PBE0@PBE predicts that InAlO₃ (P6₃/mmc, #194) has a calculated band gap Eg of 4.73 eV.

GGA-PBE gives the (112̄0) facet of LaCsNF (R3m, #160) (3.9 Å thick film) a calculated band gap Eg of 0.95 eV.

GW (G0W0 from PBE) gives 1T-tin disulfide a calculated band gap Eg of 1.97 eV. In experiments on SnS2 (P-3m1), the band gap is 2.48 eV (2H polytype, hexagonal layered, single crystal, 0 K, FTIR optical absorption).

GLLB-SC gives the (0001) facet of alpha-gallium oxide (6.7 Å thick film) a calculated band gap Eg of 5.77 eV. Measurements on bulk Ga2O3 (α, corundum, R-3c) find a band gap of 5.1 eV.

GGA-PBEsol gives the (100) facet of Cu₂Ni (Immm, #71) (3.7 Å thick film) a calculated band gap Eg of 0.00 eV.

optB88-vdW predicts that a sheet of LuScO2Br2 (P4mm) (2 layers) has a calculated band gap Eg of 2.76 eV.

r²SCAN gives α-quartz silica a calculated band gap Eg of 6.23 eV. When it is measured, the band gap is 9.0 eV (quartz, approximate).

GGA-PBE gives CdZnO2 (P4/mmm) a calculated band gap Eg of 0.00 eV.

HSE predicts that the (010) facet of AlBN₂ (Pmc2₁, #26) (5.0 Å thick film) has a calculated band gap Eg of 3.38 eV.

GGA-PBEsol predicts that the (110) facet of CdSiBi₂ (I4̄2d, #122) (4.6 Å thick film) has a calculated band gap Eg of 0.41 eV.

GGA-PBEsol gives the (100) facet of C54 titanium digermanide (6.3 Å thick film) a calculated band gap Eg of 0.00 eV. Experimentally, bulk TiGe2 (Fddd) has a band gap of 0 eV (metallic, no gap).

DFT-LDA predicts that the (112̄0) facet of GaSbP₆ (R3m, #160) (18.2 Å thick film) has a calculated band gap Eg of 0.00 eV.

DFT-LDA predicts that the (100) facet of PtTiSi₂ (Pmn2₁, #31) (5.4 Å thick film) has a calculated band gap Eg of 0.00 eV.

HSEsol gives the (0001) facet of ilmenite (FeTiO₃) (9.2 Å thick film) a calculated band gap Eg of 1.70 eV.

HSE gives ordered AlAs₀.₅P₀.₅ (P4̄m2, #115) a calculated band gap Eg of 2.08 eV.

revTPSS predicts that ordered PtGe₀.₂₅Si₀.₇₅ (Pm, #6) has a calculated band gap Eg of 0.00 eV.

PW91 predicts that the (11-20) surface of In2NP (P3m1) (7.8 Å film) has a calculated band gap Eg of 0.71 eV.

WC gives the (001) facet of Ta₂TiSi₆ (C222, #21) (19.8 Å thick film) a calculated band gap Eg of 0.00 eV.

DFT-LDA predicts that the (100) facet of tantalum diphosphide (TaP₂) (C2/m, #12) (3.9 Å thick film) has a calculated band gap Eg of 0.00 eV.

HSEsol predicts that tetradymite-type Sb₂SeTe₂ (R3̄m, #166) (remark: doubtful: the step to a band edge, which was taken from another method's bands, may not hold here) has a calculated band gap Eg of 0.00 eV. Measurements on it find a band gap of 0.34 eV (296 K, optical transmission).

GGA-PBE gives β-TaNO (P2₁/c, #14) a calculated band gap Eg of 1.92 eV. When it is measured, the band gap is 2.5 eV (approximate value).

GGA-PBEsol gives Sc4AlGa3O12 (R3) a calculated band gap Eg of 3.97 eV.

B3LYP gives a sheet of BiSbN2F2 (C2/c) (2 layers) a calculated band gap Eg of 3.23 eV.

GGA-PBE gives the (110) facet of half-Heusler CoZrSb (F4̄3m, #216) (10.8 Å thick film) (remark: doubtful: the gap is so narrow that the bands may be crossed or inverted) a calculated band gap Eg of 0.03 eV.

HSEsol gives Pt₄Zr₃HfGe₄ (P4̄3m, #215) a calculated band gap Eg of 1.62 eV.

DFT-LDA gives the (100) facet of PdRb₂Te₂ (Immm, #71) (5.9 Å thick film) a calculated band gap Eg of 0.00 eV.

GGA-PBE predicts that the (010) facet of VScB₂ (P2₁/m, #11) (7.6 Å thick film) has a calculated band gap Eg of 0.00 eV.

optB88-vdW predicts that the (001) facet of rock salt hafnium nitride (Fm3̄m, #225) (20.4 Å thick film) has a calculated band gap Eg of 0.00 eV. When bulk HfN (Fm-3m) is measured, the band gap is 0 eV (a metal, no gap).

DFT-LDA gives a (110)-oriented slab of nickel monoaluminide (NiAl) (≈14-Å-thick layer) a calculated band gap Eg of 0.00 eV.

GGA-PBE gives Co3ZnF8 (P2/m) a calculated band gap Eg of 0.54 eV.

DFT-LDA gives Sn₃TiSi₄S₁₆ (I4̄m2, #119) a calculated band gap Eg of 0.35 eV.

r²SCAN gives a 2D form of 1T-tantalum disulfide (5L) a calculated band gap Eg of 0.00 eV.